DFT results

Task: estimate the PBE result for Si<sub>3</sub>GeO<sub>8</sub> (Cmmm).
Answer: mean atomic volume 8.4 Å^3/atom

In experiments on ZnSnAs2 (I-42d), the formation enthalpy is -58.6 kJ/mol, or -0.152 eV/atom.
Q: What does PET-OMat-S (machine-learned potential) give for ZnSnAs<sub>2</sub> (P-4m2)?
A: The enthalpy of formation is -0.19 eV atom⁻¹.

Task: estimate the PBEsol result for Ba<sub>2</sub>ZrTiO<sub>6</sub> (P4/mmm) ((100) in-plane biaxial strain of +3%).
Answer: theoretical direct band gap 1.988 eV

Task: estimate the rev-vdW-DF2 result for PbMgSSe (R3m).
Answer: mean atomic volume 29.7 Å^3/atom

Task: estimate the LDA result for Sr3ZrTi2O9 (P-3m1).
Answer: enthalpy of formation -3.62 eV atom⁻¹

Q: What does PBE give for GaAlAsSb (Pmm2)?
A: The enthalpy of formation is -0.26 eV atom⁻¹.

Task: estimate the r²SCAN result for SiO2 (P6222) (remark: doubtful: it includes the strain energy of another functional's geometry).
Answer: energy difference ΔE with respect to the Cc phase 1.19 meV atom⁻¹

Q: What does r²SCAN give for Rb4ZnHgCl8 (Pm)?
A: The mean atomic volume is 32.2 Å^3/atom.

Q: What does PBEsol give for Y<sub>2</sub>Sc<sub>5</sub>N<sub>7</sub> (R-3m) (-2.25% biaxial strain parallel to (0001), zero out-of-plane strain)?
A: The strain energy is 20.14 meV atom⁻¹ and the mean biaxial stress (tension positive) is -12.16 GPa.

Q: What does PBE give for Ni<sub>2</sub>Ti<sub>2</sub>N<sub>3</sub>F<sub>3</sub> (R3) ((0001) in-plane biaxial strain of -2%)?
A: The lattice parameter a is 5.069 Å, the c is 15.11 Å, the mass density is 4.623 g cm⁻³, the nearest-neighbor distance averaged over all atoms is 1.950 Å, the shortest Ti–X distance (X in the first shell) is 1.903 Å and the maximum distance from Ti to its first-shell neighbors is 2.078 Å.

Q: What does PBEsol give for LaIn<sub>6</sub> (P4/nbm) (uniaxial [100] strain of +1.5%)?
A: The DOS near E<sub>F</sub> (about ±0.4 eV) is 0.283 states/eV per atom and the uniaxial stress σ (positive in tension) is 1.203 GPa.

Q: What does PET-OMat-S (machine-learned potential) give for YInN<sub>2</sub> (R-3m) (at the lattice parameters of ScInN<sub>2</sub>)?
A: The elastic tensor component C<sub>44</sub> is 107.1 GPa, the Voigt-Reuss-Hill Poisson ratio ν<sub>VRH</sub> is 0.306, the speed of sound (longitudinal, polycrystalline) is 7.174 km/s, the polycrystalline transverse sound velocity is 3.794 km/s and the Θ<sub>D</sub> (elastic) is 547.3 K.

Task: estimate the GLLB-SC result for HfZrO4 (Cmmm) (-2% biaxial strain in the (001) plane).
Answer: theoretical direct band gap 6.989 eV

Q: What does SevenNet-l3i5 (machine-learned potential) give for CaPb<sub>2</sub> (P6<sub>3</sub>/mmc) (remark: doubtful: it relaxed to a cell whose proportions differ from the given one's by over 8%)?
A: The elastic tensor component C<sub>11</sub> is 44.90 GPa, the elastic tensor component C<sub>12</sub> is 44.54 GPa, the elastic tensor component C<sub>13</sub> is 30.31 GPa, the elastic tensor component C<sub>33</sub> is 31.12 GPa, the elastic tensor component C<sub>44</sub> is 6.69 GPa and the maximum zone-centre vibrational frequency of the computational cell is 107.7 1/cm.

Q: What does r2SCAN+rVV10 give for HfZr<sub>3</sub>N<sub>4</sub> (P-3m1) (at 8 GPa)?
A: The mean atomic volume is 11.5 Å^3/atom.

Q: What does PBE+D3(BJ) give for Mg<sub>2</sub>CdCaSe<sub>4</sub> (Cm)?
A: The theoretical energy band gap is 1.96 eV.

Task: estimate the r²SCAN result for MgSiAs2O8 (Amm2) (-2% uniaxial strain along [010]).
Answer: m<sub>e</sub>* 0.42 mₑ

Q: What does PET-MAD-S 1.6 (machine-learned potential) give for InAlAsSb (R3m)?
A: The compression modulus is 52 GPa.

Q: What does HSE06 give for CdZn2SeTe2 (Cm) (on the lattice of CdZn2STe2)?
A: The theoretical direct band gap is 1.810 eV.

Task: estimate the PET-OMAD-S (machine-learned potential) result for Sc<sub>4</sub>AlN<sub>5</sub> (I4/mmm).
Answer: modulus of rigidity (Hill average) 166.3 GPa, polycrystalline Young's modulus (Hill) 390.3 GPa, elastic tensor component C<sub>11</sub> 426.1 GPa, elastic tensor component C<sub>12</sub> 65.97 GPa, elastic tensor component C<sub>13</sub> 102.4 GPa and elastic tensor component C<sub>33</sub> 401.4 GPa

Experimentally, Ge (Fd-3m) has a volume of 22.64 Å³/atom (298 K, diffraction).
Task: estimate the PBE result for hexagonal-diamond Ge (P63/mmc).
Answer: mean atomic volume 24.0 Å^3/atom

Q: What does PBE give for monoclinic Rb<sub>2</sub>MoO<sub>4</sub> (uniaxial [100] strain of +3%)?
A: The maximum distance from O to its first-shell neighbors is 1.787 Å and the mean transverse strain ε<sub>trans</sub> is -0.868 %.

When VC (Fm-3m) is measured, a = 4.16 Å and the density is 5.77 g/cm³ (specific gravity).
Q: What does LDA give for rock-salt VC (Fm-3m)?
A: The lattice parameter a is 4.088 Å, the mass density is 6.122 g cm⁻³, the nearest-neighbor distance averaged over all atoms is 2.044 Å and the shortest interatomic distance involving V is 2.044 Å.

Experimentally, YTaO4 (P2/c) has an optical gap of 5.1 eV (at an unstated temperature, from absorption and luminescence, on a powder).
Q: What does HSE06@PBE give for M'-YTaO<sub>4</sub> ((100) in-plane biaxial strain of -1.5%)?
A: The theoretical energy band gap is 5.90 eV.

Q: What does PBE+U give for GaVO<sub>4</sub> (Cmmm)?
A: The m<sub>e</sub>* is 0.76 mₑ.

Task: estimate the rVV10 result for HfVN<sub>2</sub> (P-6m2).
Answer: DOS near E<sub>F</sub> (about ±0.2 eV) 0.466 states/eV per atom

Q: What does PET-MAD-S 1.6 (machine-learned potential) give for AgCuHgI4 (P222)?
A: The mean atomic volume is 35.9 Å^3/atom.

Task: estimate the PBE+U result for LiBVO4 (Pnma).
Answer: enthalpy of formation -2.61 eV atom⁻¹

Q: What does r²SCAN give for TaNbHfN<sub>3</sub> (Amm2)?
A: The enthalpy of formation is -1.42 eV atom⁻¹.

Task: estimate the PBE result for SnPbGe<sub>2</sub> (R3m) (remark: without LO-TO splitting).
Answer: highest-frequency Γ mode without LO–TO splitting 204 1/cm

Task: estimate the PBE result for NbTaMo<sub>2</sub> (P4/mmm).
Answer: theoretical energy band gap 0.00 eV

Task: estimate the SevenNet-0+D3(BJ) (machine-learned potential) result for Th<sub>2</sub>N<sub>2</sub>S (I4/mmm).
Answer: mean atomic volume 19.5 Å^3/atom